First-principles data

According to evGW@r²SCAN, cubic BaF2 (space group Fm-3m) (-1.6% biaxial strain in the (110) plane) has a calculated band gap of 10.98 eV. Measurements on unstrained BaF2 (Fm-3m) find a band gap of 10.5 eV.
According to DFT (PBEsol), BaLaAuTe3 (space group P2_1/m) has a hole mass (harmonic mean over directions) of 0.502 m_e.